Formula  Space group  System  Theory  Result  measured
ZrTiSe4  I-4m2  -1.5% uniaxial strain along [100]  GFN1-xTB (tight binding)  volume 23.3 Å³ per atom  unstrained ZrTiSe4 (P2/m): volume 23.13 Å³/atom (diffraction)
LiAgF4  P21/c  at 5 GPa  PBE+D3  calculated smallest direct gap 1.733 eV  -
WTi2VSi4  #25  -2.25% biaxial strain parallel to (001)  PBE  volume 14.2 Å³ per atom  -
CSi7  #146  uniaxial strain ε = -0.5% along [11-20]  MEAM (force field)  volume 15.7 Å³ per atom  -
GaAlO3  #8  -  PBE0@PBE  calculated smallest direct gap 5.597 eV  GaAlO3 (alloy, R-3c): band gap 6.45 eV (film, XPS energy-loss onset)
MgGeNP  #156  uniaxial strain ε = +1% along [11-20]  PBEsol  volume 16.8 Å³ per atom  -
Pb2SnTiO6  #123  pressure: 6 GPa  PBEsol  change in volume -3.122 %  -
Mg4STe3  P-4m2  +1.5% biaxial strain in the (001) plane, other dimensions held  PET-OMat-S (machine-learned potential)  energy relative to the unstrained cell 3.548 meV/atom; mean in-plane stress, positive in tension 1.179 GPa  -